Computed values

At the DFT-PBE level, lanarkite-type dilead molybdate shows an E_f of -1.67 eV atom⁻¹. Measurements on it find a formation enthalpy of -1274 kJ/mol (298.15 K, solution calorimetry).
According to PET-OMAD-S+D3(BJ) (machine-learned potential), Ga₃InTe₄ in #156 has an E_f of -0.23 eV atom⁻¹.